Calculated properties

With PBE, we obtain for Ga<sub>5</sub>AlP<sub>6</sub> (Cm, monoclinic) (-3% axial strain along [010] at fixed cross-section) a ⟨d<sub>NN</sub>⟩ of 2.350 angstrom, a shortest P–neighbor distance in the first coordination shell of 2.348 angstrom and a d<sub>max</sub> from P to its first coordination shell of 2.372 angstrom.
With PBEsol, we obtain for bcc Bi a N(E) within ~0.2 eV of E<sub>F</sub> of 0.644 states/eV per atom, a mean Fermi speed of 13.72 10⁵ m/s and a relative total energy (C2/m phase taken as zero) of 59.21 meV per atom.
Calculations on ordered AlP<sub>0.25</sub>As<sub>0.75</sub> (P-4m2, tetragonal) with PET-MAD-S 1.6 (machine-learned potential) yield a second-order elastic constant C<sub>44</sub> of 54.42 GPa, a Poisson's ratio (Voigt–Reuss–Hill average) of 0.253, a Vickers hardness H<sub>V</sub> from an empirical formula of 6.277 GPa, an aggregate compressional wave velocity V<sub>P</sub> of 6.097 km s⁻¹, a v<sub>t</sub> (polycrystal) of 3.505 km s⁻¹ and a Debye characteristic temperature from elastic data of 411.7 K.
With revTPSS, we obtain for ordered Sn<sub>1.5</sub>Ge<sub>0.5</sub>C (P3m1, trigonal) ((0001) biaxial strain, ε = -3.6%) a computed band gap E<sub>g</sub> of 0.00 eV.
With mBJ, we obtain for ZnWO4 (P2/c) (+1% biaxial strain in the (001) plane) a computed band gap E<sub>g</sub> of 3.76 eV.
Calculations on ordered NiGe<sub>0.5</sub>Si<sub>0.5</sub> (P2<sub>1</sub>/m, monoclinic) ((100) biaxial strain, ε = +0.8%) with PBEsol yield a cell volume per atom of 12.6 A^3/atom.
Calculations on Cs2IBr (P4/mmm) with PET-MAD-S 1.6 (machine-learned potential) (remark: without LO-TO splitting) yield a highest phonon wavenumber at q = 0 (without LO–TO splitting) of 82 cm-1.
Calculations on Cu<sub>2</sub>InGaO<sub>4</sub> (P-3m1, trigonal) (pressure: 3 GPa) with MACE-MPA-0 (machine-learned potential) yield a min. optical phonon freq. at Γ (imag. as negative) of 42.05 cm-1.
With PBE, we obtain for rock salt NbN a cell volume per atom of 10.8 A^3/atom. When it is measured, the volume is 10.50 Å³/atom (diffraction).
With r2SCAN, we obtain for Li<sub>2</sub>MnCrF<sub>7</sub> (Imma, orthorhombic) a magnetic moment of 0.73 μB per atom.
Calculations on W<sub>3</sub>Fe (R-3m, rhombohedral) with r2SCAN yield a N(E) within ~0.2 eV of E<sub>F</sub> of 0.573 states/eV per atom, a mean Fermi speed of 5.439 10⁵ m/s, a spin polarization around the Fermi energy of 32.76 % and a largest single-site spin moment (m<sub>max</sub>) of 2.632 Bohr magnetons.
Calculations on CsOs<sub>2</sub>O<sub>6</sub> (Fd-3m, cubic) (+3% axial strain along [001] at fixed cross-section) with PBE yield a computed band gap E<sub>g</sub> of 0.00 eV. Experiment gives unstrained CsOs2O6 (β-pyrochlore, Fd-3m) a band gap of 0 eV (a metal, no gap).
Calculations on MgNbO<sub>3</sub> (Pm-3m, cubic) with PBE yield a density ρ of 4.310 g/cm^3, a ⟨d<sub>NN</sub>⟩ of 2.162 angstrom, a lattice constant a of 3.993 angstrom and an average Nb-site bond length (6 nearest neighbors) of 1.996 angstrom.
With r2SCAN, we obtain for ordered Al<sub>0.5</sub>Ga<sub>0.5</sub>N (P4/mmm, tetragonal) (uniaxial [110] strain of +1%) an ε(0) of 30.6.
With PET-OMat-S (machine-learned potential), we obtain for PbZrTe<sub>3</sub> (P6<sub>3</sub>/mmc, hexagonal) a cell volume per atom of 33.2 A^3/atom.
With optB86b-vdW, we obtain for an atomically thin sheet of SnS (at the lattice parameters of SnSe) (remark: doubtful) a hole effective mass (harmonic mean over directions) of 1.357 m₀.
With WC, we obtain for cubic CaTiO<sub>3</sub> an electron effective mass of 0.54 m₀.
With PBE, we obtain for PtInAl (F-43m, cubic) a ΔE<sub>f</sub> of -0.59 eV atom⁻¹.
Calculations on BaMnSO<sub>2</sub> (P4/mmm, tetragonal) (at the lattice parameters of SrMnSO<sub>2</sub>) with LDA yield a magnetic moment of 0.00 μB per atom.
Calculations on ordered In<sub>0.5</sub>Ga<sub>0.5</sub>N (P3m1, trigonal) (-1.5% axial strain along [11-20] at fixed cross-section) with MACE-MPA-0 (machine-learned potential) yield an E<sub>strained</sub> − E<sub>unstrained</sub> of 1.888 meV per atom and a stress along the uniaxial loading direction (positive for tension) of -2.948 GPa.
With WC, we obtain for SrMgF<sub>4</sub> (Pmn2<sub>1</sub>, orthorhombic) a computed E<sub>g</sub>^dir of 5.937 eV.
Calculations on ZrGeO<sub>4</sub> (P-4m2, tetragonal) with PBEsol (remark: doubtful) yield a hole effective mass (harmonic mean over directions) of 1.469 m₀.
Calculations on FePd (R-3m) (spins alternating (10-11) planes) with PBE yield a N(E) within ~0.4 eV of E<sub>F</sub> of 1.134 states/eV per atom and a largest single-site spin moment (m<sub>max</sub>) of 2.794 Bohr magnetons. Experimentally, FePd (CuAuI type, P4/mmm) has an ordered moment of 2.85 μB (for Fe).
With PBEsol, we obtain for ordered Sn<sub>0.75</sub>Ge<sub>0.25</sub>O<sub>2</sub> (P2, monoclinic) (uniaxial [010] strain of +1%) an electron effective mass of 0.17 m₀.
Calculations on 2H-NbSe<sub>2</sub> with rev-vdW-DF2 yield a N(E) within ~0.2 eV of E<sub>F</sub> of 0.972 states/eV per atom.
With PBE+U+D3(BJ), we obtain for InAgO (Cmme, orthorhombic) a N(E) within ~0.4 eV of E<sub>F</sub> of 0.127 states/eV per atom.
Calculations on ordered In<sub>0.5</sub>Ga<sub>1.5</sub>O<sub>3</sub> (Cm, monoclinic) with PBEsol yield a ΔE<sub>f</sub> of -1.79 eV atom⁻¹.
Calculations on MoCSi (I4mm, tetragonal) with PET-OMat-S (machine-learned potential) (remark: without LO-TO splitting) yield a highest phonon wavenumber at q = 0 (without LO–TO splitting) of 435 cm-1.
Calculations on ordered Si<sub>0.5</sub>Ge<sub>2.5</sub>C (P3m1, trigonal) with vdW-DF yield a computed band gap E<sub>g</sub> of 0.00 eV.
With EAM (force field), we obtain for hexagonal close-packed Mg ((11-20) biaxial strain, ε = -0.8%) a min. optical phonon freq. at Γ (imag. as negative) of 126.8 cm-1.
With PBE, we obtain for PbSnO<sub>3</sub> (Amm2, orthorhombic) a cell volume per atom of 14.4 A^3/atom. In the lab, PbSnO3 (Fd-3m) shows a volume of 15.39 Å³/atom (diffraction).
Calculations on trirutile Fe<sub>2</sub>TeO<sub>6</sub> (in the ferromagnetic phase) with PBEsol yield a N(E) within ~0.4 eV of E<sub>F</sub> of 0.469 states/eV per atom, a spin polarization around the Fermi energy of -49.52 % and a largest single-site spin moment (m<sub>max</sub>) of 1.054 Bohr magnetons. As measured, Fe2TeO6 (P42/mnm) has an ordered moment of 4.35 μB (for Fe, 3 K, neutron powder diffraction).